First-principles data

Mo2SSe3 (P-6m2)
functional: PBE+D3(BJ)
calculated density: 6.679 g/cm3
average nearest-neighbor distance: 2.486 angstrom
a: 3.244 angstrom
lattice constant c: 25.15 angstrom
⟨dNN⟩ (Mo site, 6-fold coordination): 2.495 angstrom

InSeBr (Pnma)
functional: PBE+D3(BJ)
V/N: 31.1 A^3/atom

AsSbO4 (Pnna)
functional: PBE
ΔHf: -1.19 eV atom⁻¹

AlCoCa2O5 (Ima2)
functional: PBE+U
ΔHf: -2.83 eV atom⁻¹

PbCdI4 (P3m1), +3.6% biaxial strain in the (0001) plane
functional: LDA
V/N: 37.9 A^3/atom

rocksalt ErSb, +2% biaxial strain parallel to (111)
functional: PBE
a: 6.272 angstrom
calculated density: 7.793 g/cm3
average nearest-neighbor distance: 3.136 angstrom
shortest Sb–neighbor distance in the first coordination shell: 3.136 angstrom
maximum first-shell Sb–neighbour separation r_max: 3.136 angstrom
out-of-plane strain ε⊥ for the (111) orientation: -2.760 %
experimental value: unstrained ErSb (Fm-3m): a = 6.11 Å (powder)

neighborite (MgNaF3), (001) biaxial strain, ε∥ = +2.25%, ε⊥ = 0
functional: PBEsol
remark: without LO-TO splitting
highest phonon wavenumber at q = 0 (without LO–TO splitting): 462 1/cm

TiZr3Si4 (Pm), -3% uniaxial deformation along [010]
functional: PET-OMAD-S (machine-learned potential)
V/N: 16.4 A^3/atom

Ga3B2As5 (R3m)
functional: PET-OMat-S (machine-learned potential)
V/N: 19.7 A^3/atom

spinel Ga2ZnO4
functional: optB88-vdW
calculated minimum vertical band gap: 3.060 eV

ZnCdS2 (P-4m2), under 4.5 GPa
functional: Stillinger-Weber (force field)
V/N: 21.0 A^3/atom

NaCl (P6_3/mmc), initially wurtzite
functional: PBEsol
remark: doubtful: it includes the strain energy of another functional's geometry
ΔE relative to the B1 phase: 52.01 meV per atom

Sn2Si3 (Imm2)
functional: r2SCAN
calculated Eg: 0.00 eV

BiScSe2Te, two-dimensional crystal
functional: PBE
remark: doubtful
CBM depth below vacuum: 4.77 eV

Ge2InSbTe5 (P3m1), -1.6% uniaxial deformation along [1-100]
functional: rev-vdW-DF2
density of electronic states g(E) within roughly 0.2 eV on either side of the Fermi level: 0.327 states/eV per atom
ΔE vs. the undeformed cell: 1.137 meV per atom
σ_uniaxial (tensile > 0): -0.696 GPa

CoFe (R-3m)
functional: PBEsol
calculated density: 8.811 g/cm3
average nearest-neighbor distance: 2.475 angstrom
a: 2.490 angstrom
lattice constant c: 12.09 angstrom
⟨dNN⟩ (Fe site, 12-fold coordination): 2.482 angstrom
experimental value: CoFe (phase not stated): density = 8031 kg/m³, or 8.031 g/cm³

TlInPt (F-43m)
functional: PBEsol
elastic constant C44: 21.80 GPa
isotropic Poisson ratio (VRH): 0.378
longitudinal wave speed cL in a polycrystal: 3.042 km s⁻¹
S-wave velocity of the polycrystalline material: 1.349 km s⁻¹
Debye temperature from elastic constants: 160.1 K

AlGaPAs (R3m), -0.5% biaxial strain parallel to (11-20)
functional: HSE06@PBE
calculated minimum vertical band gap: 2.118 eV

Ni5Fe2Mn (C222)
functional: MACE-MPA-0 (machine-learned potential)
V/N: 11.5 A^3/atom

NbRuO4 (I-4m2)
functional: r2SCAN
density of electronic states g(E) within roughly 0.2 eV on either side of the Fermi level: 0.340 states/eV per atom

Al3Ga3P5As (P3m1), +1% biaxial strain parallel to (0001)
functional: RPBE
hole eff. mass (directional harmonic avg.): 0.312 m0
ΔE vs. the undeformed cell: 2.248 meV per atom
avg. in-plane stress (+ = tension): 1.660 GPa

NiCuSe2 (P3m1), +2% biaxial strain parallel to (0001)
functional: r2SCAN
a: 3.883 angstrom
lattice constant c: 17.31 angstrom
calculated density: 6.178 g/cm3
average nearest-neighbor distance: 2.346 angstrom
shortest Ni–neighbor distance in the first coordination shell: 2.308 angstrom
maximum first-shell Ni–neighbour separation r_max: 2.666 angstrom

Al3PAs2 (P3m1), +0.5% biaxial strain parallel to (0001)
functional: GW (G0W0 from PBEsol)
calculated Eg: 2.00 eV

Hf2CaBaO6 (Fm-3m)
functional: r2SCAN
remark: doubtful
hole eff. mass (directional harmonic avg.): 1.306 m0

AlBiO3 (R3m)
functional: PBEsol
V/N: 11.1 A^3/atom

W3S4Se2, sheet
functional: PW91
remark: doubtful
CBM depth below vacuum: 3.39 eV

NiZnSb2 (P-3m1), keeping the AuNiSb2 lattice
functional: PBEsol
density of electronic states g(E) within roughly 0.2 eV on either side of the Fermi level: 0.430 states/eV per atom
average electron speed at the Fermi level: 5.999 10⁵ m/s

InAu (P4/mmm)
functional: PBE
remark: doubtful
average electron speed at the Fermi level: 10.42 10⁵ m/s

AlScGaInSe6 (R3)
functional: SevenNet-l3i5 (machine-learned potential)
shear modulus (VRH average): 17.44 GPa
modulus of elasticity (Hill average): 47.71 GPa
elastic constant C11: 89.72 GPa
elastic constant C12: 52.11 GPa
elastic constant C13: 40.98 GPa
elastic constant C33: 94.91 GPa

Pb4S3Se (Pmmm), -1.2% biaxial strain parallel to (001)
functional: r2SCAN
ΔE vs. the undeformed cell: 2.675 meV per atom
avg. in-plane stress (+ = tension): -1.299 GPa

SeS2 (C2), P1 order with 33% unlike pairs
functional: HSEsol
remark: doubtful: it includes the strain energy of another functional's geometry
E − E(C2 order, 67% unlike pairs): -12.05 meV per atom

SnCu3CdSiO8 (R3m), (0001) biaxial strain, ε∥ = -3%, ε⊥ = 0
functional: PBEsol
total magnetic moment per atom: 0.21 μ_B/atom